First-principles data

Stillinger-Weber (force field) gives ordered CdS0.5Se0.25Te0.25 [No. 8] (under uniaxial strain of +1.5% in the [010] direction) an E_strain of 1.438 meV per atom and a σ_uniaxial (tensile > 0) of 1.103 GPa.
MACE-MPA-0 (machine-learned potential) gives Ca2TiPbO6 [No. 123] a C44 of 47.66 GPa, a Poisson's ratio ν_H in the Hill approximation of 0.302, an aggregate compressional wave velocity V_P of 6.661 km/s, an isotropic aggregate V_S of 3.550 km/s and a Debye temperature from elastic wave velocities of 496.0 K.
PBEsol gives SnO2 [No. 152] a cell volume per atom of 16.5 Å³ per atom. When SnO2 (P42/mnm) is measured, the volume is 11.91 Å³/atom (diffraction).
PBE+D3(BJ) predicts that HfF2I2 [No. 65] (uniaxial strain ∥ [100]: +1.6%, transverse dimensions constant) (remark: doubtful) has an E_strain of 2.960 meV per atom.
PET-OMat-S (machine-learned potential) predicts that InGa6AlN8 [Pm] (-0.5% biaxial strain in the (010) plane) has an E_strain of 0.676 meV per atom and a mean in-plane stress (negative in compression) of -1.762 GPa.
vdW-DF-C09 predicts that HfPtS4 [No. 10] (-1% biaxial strain parallel to (100)) has a lowest zone-center optical phonon frequency (negative if imaginary) of -85.76 cm-1.
PBE gives AgGaSeTe [No. 123] (remark: without LO-TO splitting) a highest-frequency Γ mode without LO–TO splitting of 149 cm-1.
PBEsol predicts that an isolated sheet of MnI2 (uniaxial strain of +1% parallel to the shortest primitive vector) has a unit-cell edge length a of 4.084 Å, a unit-cell parameter b of 7.021 Å, an average nearest-neighbor distance of 2.854 Å, a separation of the outermost nuclei along the surface normal of 3.249 Å, a d_min(I–first shell) of 2.854 Å and a distance from I to its farthest first-shell neighbor of 2.860 Å.
WC predicts that ZrW2N3 [Immm] has a computed E_g of 0.00 eV.
PBEsol predicts that Cd3PAs [Pmm2] has a cell volume per atom of 24.2 Å³ per atom.
rev-vdW-DF2 predicts that an isolated sheet of TaMoSeTe3 (remark: doubtful) has a workfunction of 4.96 eV.
LDA gives a sheet of WMoS2Se2 (+1.5% biaxial strain in its plane) an IP of 5.65 eV.
PBEsol predicts that ordered In0.5Ga0.5As0.5Sb0.5 [No. 6] (-4.5% biaxial strain parallel to (010)) has an E_strain of 37.76 meV per atom and a mean in-plane stress (negative in compression) of -4.746 GPa.
rev-vdW-DF2 gives CoNiGeSi [No. 31] (under uniaxial strain of -2.25% in the [100] direction) an electronic DOS in a window of about ±0.2 eV centered on the Fermi energy of 0.390 states/eV per atom.
LDA predicts that CaPbZr2O6 [No. 25] (remark: without LO-TO splitting) has a highest-frequency Γ mode without LO–TO splitting of 774 cm-1.
PET-OMAD-S (machine-learned potential) gives Ga5AlP6 [No. 21] (-2.4% biaxial strain parallel to (001)) a cell volume per atom of 19.7 Å³ per atom.
PBE gives InCu7O4 [C2/m] a ΔH_f of -0.41 eV per atom.
r2SCAN+rVV10 predicts that PbS [No. 225] (in the PbSe lattice) has a bulk elastic modulus of 39 GPa. As measured, unstrained PbS (galena, Fm-3m) has a bulk modulus of 59.3 GPa.
AM05 predicts that Mn3FeF8 [P2/m] has a largest single-site spin moment (m_max) of 4.558 μ_B.
rev-vdW-DF2 gives MgCuO2 [No. 38] a D_calc of 4.770 g/cm^3, an average nearest-neighbor distance of 2.017 Å, a unit-cell edge length a of 2.870 Å, a unit-cell parameter b of 2.832 Å, a lattice parameter c of 10.27 Å and an avg. NN distance at the Cu site (5 neighbors) of 2.079 Å.
PBE+U predicts that YMn4Pd3O12 [No. 204] has a cell volume per atom of 10.7 Å³ per atom.
r2SCAN+rVV10 predicts that ordered Sn0.5Ge0.5S0.5Te0.5 [No. 160] ([1-100]–[0001] shear strain: +1.12%) (remark: doubtful) has a harmonic mean of the directional hole effective masses of 0.117 m0.
PBEsol gives Li4SrSe2I2 [No. 123] ([001]–[100] shear strain: +1.5%) an E_strain of 0.144 meV per atom and a shearing stress of 0.110 GPa.
PBEsol predicts that Pb2SnTiO6 [No. 99] (-4.5% biaxial strain parallel to (001)) has an E_strain of 19.81 meV per atom and a mean in-plane stress (negative in compression) of -3.369 GPa.
PBEsol predicts that MoB2 [P63/mmc] has a ΔH_f of -0.48 eV per atom. In experiments on MoB2 (hexagonal, P6/mmm), the formation enthalpy is -96.2 kJ/mol (298 K).
rigid-ion Morse (force field) predicts that GeSi2O6 [C2] (+1.5% biaxial strain in the (001) plane) has a cell volume per atom of 14.1 Å³ per atom.
GW (G0W0 from PBE) gives Ru4Ge3Si [R3] (remark: doubtful) a computed E_g of 0.29 eV.
PBEsol predicts that Cd4ZnSeS4 [Cm] (-2.4% uniaxial strain along [010]) has a computed E_g of 0.82 eV.
PBEsol gives VOSe [No. 65] (under uniaxial strain of -1.2% in the [100] direction) a magnetic moment of 0.33 μB/atom.
SevenNet-l3i5 (machine-learned potential) gives Pb2LaNbO6 [Pmm2] a cell volume per atom of 18.3 Å³ per atom.
PBEsol predicts that HfMnPb2Si2 [C2/m] has a magnetic moment of 0.56 μB/atom.
SCAN gives In2BP2Sb [I4mm] an electronic DOS in a window of about ±0.2 eV centered on the Fermi energy of 0.554 states/eV per atom.